DFT results

tetragonal CuHg2AlSe4(001) surface [I-42m], against: water by r2SCAN+rVV10 => ionization potential (semilocal DFT) 5.00 eV, semilocal electron affinity χ = E_vac − E_C 4.80 eV
orthorhombic magnesium silicon nitride(010) surface [Pna2_1], atoms: as cut by r2SCAN+rVV10 => ionization potential (semilocal DFT) 6.01 eV, semilocal electron affinity χ = E_vac − E_C 1.26 eV
hexagonal lithium borocarbide (LiBC) [P6_3/mmc], (0001) facet by r2SCAN+D3 => ionization potential (semilocal DFT) 1.60 eV, semilocal electron affinity χ = E_vac − E_C 0.51 eV
monoclinic silver bismuth tungstate (AgBiW2O8) [C2/m], (11-1) facet by r2SCAN+rVV10 => ionization potential (semilocal DFT) 6.55 eV, semilocal electron affinity χ = E_vac − E_C 3.64 eV
cubic zinc sulphide(110) surface by DFT (r2SCAN) => ionization potential (semilocal DFT) 6.31 eV, semilocal electron affinity χ = E_vac − E_C 3.61 eV; vs lab value: ionisation energy 7.5 eV ((110) face, photoemission), electron affinity 3.8 eV ((110) face, photoemission ionisation energy minus band gap)
chalcopyrite copper gallium disulfide(101) surface by r2SCAN+rVV10 => ionization potential (semilocal DFT) 5.33 eV, semilocal electron affinity χ = E_vac − E_C 4.05 eV
La3YO6 [Ia-3], (110) surface by DFT (r2SCAN) (remark: from the mean of two faces 0.8 eV apart) => ionization potential (semilocal DFT) 4.42 eV, semilocal electron affinity χ = E_vac − E_C 0.92 eV
monoclinic InAlO3(100) surface [C2/m], against: SiC by DFT (r2SCAN) => ionization potential (semilocal DFT) 6.80 eV, semilocal electron affinity χ = E_vac − E_C 3.53 eV
tetragonal Ag2HgSiSe4(102) surface [I-4], atoms: as cut by r2SCAN+rVV10 => ionization potential (semilocal DFT) 5.59 eV, semilocal electron affinity χ = E_vac − E_C 4.80 eV
CuAlTeSe [I212121], (110) surface by DFT (r2SCAN) => ionization potential (semilocal DFT) 5.23 eV, semilocal electron affinity χ = E_vac − E_C 3.99 eV
SrNb2O4 [Pbcm], (100) surface by r2SCAN+rVV10 => ionization potential (semilocal DFT) 3.58 eV, semilocal electron affinity χ = E_vac − E_C 2.27 eV
MgSc2S4 [Fd-3m], (100) surface, atoms: as cut by r2SCAN+rVV10 => ionization potential (semilocal DFT) 4.65 eV, semilocal electron affinity χ = E_vac − E_C 2.69 eV
Li2CaGeO4 [I-42m], (001) surface by DFT (r2SCAN) => ionization potential (semilocal DFT) 5.34 eV, semilocal electron affinity χ = E_vac − E_C 0.26 eV
monoclinic Ag2HgSnSe3S(11-2) surface [Cm] by r2SCAN+rVV10 => ionization potential (semilocal DFT) 5.47 eV, semilocal electron affinity χ = E_vac − E_C 5.38 eV
cubic Pb2Y2O7(211) surface [Fd-3m], atoms: as cut by r2SCAN+rVV10 => ionization potential (semilocal DFT) 5.59 eV, semilocal electron affinity χ = E_vac − E_C 4.07 eV
monoclinic InVO4 [C2/m], (001) surface, against: SiC by DFT (r2SCAN) (remark: from the mean of two faces 0.8 eV apart) => ionization potential (semilocal DFT) 8.12 eV, semilocal electron affinity χ = E_vac − E_C 4.63 eV